DFT results

DFT (r2SCAN) run on fluorite-type NiSi2 finished: volume per atom = 13.0 Å3/atom; vs measured: volume = 13.17 Å³/atom (diffraction)
DFT (r2SCAN) run on Au (Im-3m) finished: volume per atom = 17.6 Å3/atom; vs measured: Au (Fm-3m): volume = 16.96 Å³/atom (diffraction)
DFT (PBEsol) run on Mg5Al6O14 (Pmma, No. 51) finished: volume per atom = 9.5 Å3/atom
r2SCAN+rVV10 run on SnH2F2 (Im-3m) finished: volume per atom = 20.4 Å3/atom
DFT (r2SCAN) run on YbO (Fm-3m) finished: volume per atom = 13.6 Å3/atom; vs measured: volume = 14.35 Å³/atom (diffraction)
DFT (r2SCAN) run on α-PbO2-type SnO2 (Pbcn) finished: volume per atom = 11.9 Å3/atom; vs measured: SnO2 (P42/mnm): volume = 11.92 Å³/atom (diffraction)
hybrid DFT (HSE06) run on type-II clathrate Ge (Fd-3m), no spin finished: volume per atom = 26.2 Å3/atom; vs measured: Ge (P43212): volume = 20.45 Å³/atom (diffraction)
r2SCAN+U run on Ca2V2O7 (P21/c, No. 14) finished: volume per atom = 14.7 Å3/atom
DFT (r2SCAN) run on LuS2 (P-1, No. 2) finished: volume per atom = 22.2 Å3/atom
r2SCAN+rVV10 run on HgIn (R-3m, No. 166) finished: volume per atom = 24.9 Å3/atom; vs measured: volume = 24.34 Å³/atom (diffraction)
DFT (r2SCAN) run on Ag3Ru4Te8SeCl (Pm, No. 6) finished: volume per atom = 22.9 Å3/atom
DFT (r2SCAN) run on HoNbB4 (P6/mmm, No. 191) finished: volume per atom = 10.3 Å3/atom